Calculated properties

| Compound | Symmetry | Case | Theory | Remark | Result | measured |
|---|---|---|---|---|---|---|
| Nb$_{3}$VC$_{2}$P$_{2}$ | P3m1, No. 156 | - | DFT-PBEsol | - | density of states within about 0.2 eV of the Fermi level 0.380 states/eV per atom; shear modulus (Hill average) 153.1 GPa; Young's modulus (Hill average) 378.9 GPa; elastic constant C11 395.9 GPa; elastic constant C12 124.3 GPa; elastic constant C13 180.6 GPa | - |
| MgCdPt2In2 | P-4m2 | +2% biaxial strain in the (001) plane, other dimensions held | DFT-HSE06 | - | density of states within about 0.2 eV of the Fermi level 0.405 states/eV per atom; mean in-plane stress, positive in tension 3.481 GPa | - |
| RhMoV$_{6}$ | Cmmm, No. 65 | - | DFT (LDA) | - | volume 12.9 Å³/atom | - |
| CdSc$_{2}$ | P6$_{3}$/mmc, No. 194 | - | vdW-DF-cx | - | lowest optical phonon at the zone centre (negative if imaginary) 77.54 cm⁻¹ | - |
| WHf$_{2}$Sb | P4/mmm, No. 123 | - | DFT-HSE06 | doubtful: it includes the strain energy of another functional's geometry | formation energy -0.22 eV/atom | - |
| Co$_{6}$TiZr$_{2}$Sc$_{3}$ | Cmmm, No. 65 | - | DFT-r2SCAN | doubtful | lowest optical phonon at the zone centre (negative if imaginary) 119.8 cm⁻¹ | - |
| Pb$_{6}$SiO$_{8}$ | F$\bar{4}$3m, No. 216 | - | r²SCAN+rVV10 | - | volume 19.6 Å³/atom | - |
| SrCaAuBi | F-43m | - | HISS+SOC | - | calculated band gap 0.30 eV | - |
| GaPtSi | P4/nmm, No. 129 | - | optB86b-vdW | - | calculated band gap 0.00 eV | - |
| GaIn$_{5}$P$_{6}$ | P3m1, No. 156 | - | DFT-HSE06 | - | calculated band gap 1.27 eV | - |
| Ge$_{2}$SnS$_{2}$Se | Cm, No. 8 | - | DFT-PBEsol | - | lattice constant a 6.762 Å; lattice constant b 3.898 Å; lattice constant c 9.830 Å; density 5.218 g/cm³; mean distance to the nearest neighbour 2.657 Å; mean distance from Se to its 3 nearest neighbours 2.677 Å | - |
| orthorhombic VInO$_{4}$ | - | (100) in-plane biaxial strain of +0.75% | DFT-PBEsol | - | static dielectric constant 9.4 | - |
| trigonal CaYZn2Ge2 | P-3m1, trigonal | using the CaYCu2Ge2 cell parameters | DFT-PBEsol | - | mean distance to the nearest neighbour 2.625 Å; mean distance from the Zn site to its 3 nearest neighbours 2.431 Å | - |
| Ba2MgCrO6 | I4/mmm | on the lattice of Sr2MgCrO6 | DFT-PBEsol | - | lowest optical phonon at the zone centre (negative if imaginary) 141.7 cm⁻¹ | - |
| anticotunnite Li$_{2}$O | - | (001) in-plane biaxial strain of -2.4% | DFT-PBEsol | - | lowest optical phonon at the zone centre (negative if imaginary) 155.7 cm⁻¹; mean electronic relative permittivity 3.087; long-wavelength refractive index (mean over directions) 1.757 | unstrained Li2O (Fm-3m): electronic permittivity = 2.68 (infrared reflectivity); unstrained Li2O (cubic, Fm-3m): refractive index = 1.644 (at 589 nm, 298 K) |
| AlTi$_{2}$C | R$\bar{3}$m, No. 166 | - | DFT-r2SCAN | - | density of states within about 0.2 eV of the Fermi level 0.326 states/eV per atom; mean Fermi velocity 4.370 10⁵ m/s | - |
| Au$_{2}$Pt$_{4}$CdMg$_{5}$ | I4/mmm, No. 139 | - | r²SCAN+SOC | - | formation energy -0.69 eV/atom | - |
| NaRbGe$_{2}$H$_{6}$ | Pm, No. 6 | - | DFT-r2SCAN | - | mean distance from the Rb site to its 9 nearest neighbours 2.994 Å | - |
| PbTa$_{2}$ | I4/mmm, No. 139 | (110) in-plane biaxial strain of -1.2% | DFT (LDA) | without LO-TO splitting | highest zone-center phonon frequency 173 cm-1 | - |
| Ga$_{5}$InP$_{3}$As$_{3}$ | P3m1, No. 156 | - | DFT-HSE06 | doubtful: it includes the strain energy of another functional's geometry | formation energy -0.42 eV/atom | - |
| Ti2Zn2Sn | Cmmm | - | HSE03 | - | lowest optical phonon at the zone centre (negative if imaginary) 86.37 cm⁻¹ | - |
| Hf2TaNbSiGe | C2/c | - | OFR2 | doubtful: it includes the strain energy of another functional's geometry | formation energy -0.65 eV/atom | - |
| CaSnPbTe3 | Imm2 | - | DFT-r2SCAN | - | formation energy -0.88 eV/atom | - |
| Ga$_{3}$InAs$_{2}$Sb$_{2}$ | R3m, No. 160 | - | DFT (LDA) | - | formation energy -0.19 eV/atom | - |
| TiScB$_{4}$ | P6/mmm, No. 191 | superlattice with a 1 + 1 repeat | r²SCAN+D3(BJ)-ATM | - | volume 9.2 Å³/atom | - |
| ZnMg$_{3}$Se$_{4}$ | Amm2, No. 38 | (010) in-plane biaxial strain of -1% | DFT-PBEsol | without LO-TO splitting | highest zone-center phonon frequency 314 cm-1 | - |
| Zn$_{2}$Cd$_{2}$MgTe$_{5}$ | R3m, No. 160 | - | DFT-r2SCAN | - | formation energy -0.64 eV/atom | - |
| ThHfCl$_{8}$ | I$\bar{4}$m2, No. 119 | (110) in-plane biaxial strain of +1.5%, no out-of-plane cell relaxation | DFT-PBEsol | without LO-TO splitting | highest zone-center phonon frequency 333 cm-1 | - |
| MnGa | Cmcm | - | DFT-PBEsol | - | calculated band gap 0.00 eV | - |
| zinc-blende BP | F$\bar{4}$3m, No. 216 | (110) in-plane biaxial strain of -2% | TM | - | calculated band gap 0.79 eV | unstrained BP (zincblende, F-43m): band gap = 2.1 eV (300 K) |
| h-BN-type MgO | - | - | DFT-HSE06 | - | calculated band gap 5.05 eV | MgO (rocksalt, Fm-3m): band gap = 7.77 eV (300 K) |
| ZrTiAg | I4mm | +2% uniaxial strain along [100], other dimensions held | EAM (force field) | - | energy relative to the unstrained cell 3.549 meV/atom; uniaxial stress, positive in tension 2.825 GPa | - |